Calculated properties

According to LDA, InAlSeTe (P3m1, #156) ((0001) biaxial strain, ε = -0.8%) has a cell volume per atom of 28.8 Å³ per atom. At the MACE-MPA-0 (machine-learned potential) level, YPb3 (Pm-3m) shows a cell volume per atom of 29.1 Å³ per atom. As measured, it has a volume of 27.89 Å³/atom (diffraction). At the PBEsol level, VMoN$_2$ (P-3m1, #164) shows a cell volume per atom of 9.1 Å³ per atom. At the PBE level, Hf$_2$ZrGeO$_8$ (P-4m2, #115) shows a cell volume per atom of 11.2 Å³ per atom. At the PBE level, ZnS (R3m, #160) (at 12 GPa) shows a cell volume per atom of 18.0 Å³ per atom. In the lab, ZnS (15-layer polytype, R3m) at ambient pressure shows a volume of 19.85 Å³/atom (diffraction). At the PBE+D3(BJ) level, LiHS (Pmc2$_1$, #26) shows a cell volume per atom of 14.9 Å³ per atom. Experimentally, it has a volume of 15.81 Å³/atom (diffraction). At the PBE level, Dy$_2$Ti$_3$Ni$_9$As$_7$ (P-6, #174) shows a cell volume per atom of 14.4 Å³ per atom. According to PBE, GeSi$_2$O$_6$ (C2, #5) has a cell volume per atom of 13.7 Å³ per atom. At the PBE level, MgCdZn$_2$S$_4$ (Pm, #6) shows a cell volume per atom of 22.3 Å³ per atom. At the PBEsol level, Co$_4$GeSi$_3$ (R3, #146) shows a cell volume per atom of 10.9 Å³ per atom. According to PET-OMat-S (machine-learned potential), SnWO$_5$ (Pm, #6) (under uniaxial strain of +1.2% in the [001] direction) has a cell volume per atom of 14.4 Å³ per atom. According to PBEsol, Ti$_5$Pt$_5$Ge$_3$Si$_2$ (R3m, #160) ((0001) biaxial strain, ε = +1.2%) has a cell volume per atom of 17.3 Å³ per atom. At the SevenNet-0+D3(BJ) (machine-learned potential) level, Sb$_4$SeTe$_5$ (P1, #1) ((010) biaxial strain, ε = -1%) shows a cell volume per atom of 30.3 Å³ per atom. At the PBE level, Ag$_6$STeCl$_2$ (C2, #5) shows a cell volume per atom of 24.6 Å³ per atom. According to PET-MAD-S 1.6+D3(BJ) (machine-learned potential), monoclinic KO3Cl (P21/m) has a cell volume per atom of 16.6 Å³ per atom. As measured, it has a volume of 17.05 Å³/atom (diffraction). At the PBEsol level, In8P7As (Fmm2) (+1% biaxial strain in the (001) plane) shows a cell volume per atom of 26.0 Å³ per atom.